Computed values

We ran MACE-MPA-0 (machine-learned potential) on Sc2O2S (scandium oxysulphide) (No. 139) and found that its volume is 14.0 Å³/atom. As measured, Sc2O2S (P63/mmc) has a volume of 13.43 Å³/atom (diffraction). When Ga3Li (Pm-3m) is calculated with LDA, the volume is 15.5 Å³/atom. When Bi2WO6 (bismuth tungsten oxide) (No. 41) is calculated with SevenNet-0 (machine-learned potential), the volume is 14.5 Å³/atom. When Bi2WO6 (Pca21) is measured, the volume is 13.53 Å³/atom (296 K, diffraction). We ran PBEsol on wurtzite magnesium telluride (-2.4% biaxial strain in the (0001) plane) and found that its volume is 32.5 Å³/atom. Measurements on unstrained MgTe (P63mc) find a volume of 33.00 Å³/atom (diffraction). When zinc-blende GaN (F-43m) (at 6 GPa) is calculated with PBE, the volume is 11.5 Å³/atom. In the lab, GaN (P63mc) at ambient pressure shows a volume of 11.52 Å³/atom (diffraction). We ran PET-OMat-S (machine-learned potential) on ThGa2 (No. 191) (+1.5% biaxial strain in the (0001) plane) and found that its volume is 22.7 Å³/atom. Experiment gives unstrained ThGa2 (P6/mmm) a volume of 22.17 Å³/atom (diffraction). We ran vdW-DF2 on cubic scandium(III) nitride and found that its volume is 12.1 Å³/atom. Experiment gives it a volume of 10.94 Å³/atom (diffraction). When B2 MgRh is calculated with PBE, the volume is 15.7 Å³/atom. Experimentally, it has a volume of 14.88 Å³/atom (diffraction). When Li3Ni4O4F3 (I4/mmm) is calculated with PBE+U, the volume is 9.0 Å³/atom. We ran PET-OMat-S (machine-learned potential) on quaternary Heusler CrFeCoGa (F-43m) and found that its volume is 12.4 Å³/atom. We ran rev-vdW-DF2 on SnAs2Se2Te2 (R3m) and found that its volume is 26.6 Å³/atom. We ran PBE on TiZrGe2 (No. 65) (at 5 GPa) and found that its volume is 17.0 Å³/atom. We ran PET-OMat-S (machine-learned potential) on NaNCO (No. 160) (+1.6% uniaxial strain along [0001]) and found that its volume is 14.9 Å³/atom. Experiment gives unstrained NaNCO (R3m) a volume of 13.93 Å³/atom (diffraction). We ran PBEsol on Na4Mg2SeS3 (Fmm2) (+1.5% uniaxial strain along [010]) and found that its volume is 25.4 Å³/atom. We ran PBE on Hf2Ir3Pt3B2 (No. 99) and found that its volume is 15.0 Å³/atom. We ran MACE-MPA-0 (machine-learned potential) on ScY2InO6 (No. 146) and found that its volume is 13.7 Å³/atom. When Nb3Mo3C4 (No. 99) (-1.6% biaxial strain in the (001) plane) is calculated with PBEsol, the volume is 11.8 Å³/atom. We ran PBE+U on SrV3O6 (R3m) and found that its volume is 11.1 Å³/atom. We ran PET-OMAD-S (machine-learned potential) on Pt2CuAl (P4/mmm) and found that its volume is 13.6 Å³/atom. We ran PBE on WMoO6 (No. 225) (+1.2% biaxial strain in the (001) plane) and found that its volume is 14.3 Å³/atom. We ran r2SCAN on BaCaSn2O6 (No. 123) and found that its volume is 13.5 Å³/atom. We ran PBE+D3(BJ) on Sn2SSeTe2 (No. 156) and found that its volume is 27.0 Å³/atom. We ran r2SCAN on Sb (elemental antimony) (No. 229) and found that its volume is 26.8 Å³/atom. Experimentally, Sb (R-3m) has a volume of 30.20 Å³/atom (diffraction). When alpha-stannous selenide (-0.8% biaxial strain in the (100) plane) is calculated with LDA, the volume is 25.3 Å³/atom. Experiment gives unstrained SnSe (Fm-3m) a volume of 27.27 Å³/atom (diffraction). We ran revTPSS on TlAl2CAs (P4mm) (+2% biaxial strain in the (001) plane) and found that its volume is 20.9 Å³/atom. When Sb2Te3 (R-3m) (-1% biaxial strain in the (0001) plane) is calculated with r2SCAN+rVV10, the volume is 32.7 Å³/atom. In experiments on unstrained Sb2Te3 (R-3m), the volume is 31.24 Å³/atom (diffraction). When FeCoNi2 (No. 47) is calculated with EAM (force field), the volume is 11.1 Å³/atom. We ran PET-OMAD-S (machine-learned potential) on alpha-aluminum trihydride and found that its volume is 8.0 Å³/atom. As measured, AlH3 (Pnnm) has a volume of 9.52 Å³/atom (293 K, diffraction). When MgNiZn (No. 74) (at 9 GPa) is calculated with PBEsol, the volume is 13.1 Å³/atom. We ran PET-OMat-S (machine-learned potential) on Mg3Se2Te (No. 156) (-0.75% biaxial strain in the (0001) plane) and found that its volume is 29.1 Å³/atom. We ran PBE on AlB2-type niobium diboride (No. 191) and found that its volume is 9.3 Å³/atom. We ran r2SCAN on WCrO6 (P21) and found that its volume is 13.0 Å³/atom.